crystal; space group; method; cell volume per atom [Å³ per atom]; experiment
AgAsO3; C2/c; r2SCAN; 14.3; AgAsO3 (Pca21): volume 13.57 Å³/atom (diffraction)
La3IrAl3Sn2; P-62m, hexagonal; r2SCAN; 24.8; -
Mn2CoRu; P4/mmm; r2SCAN; 12.5; -
TaCrPt2; P4/mmm; r2SCAN; 15.1; -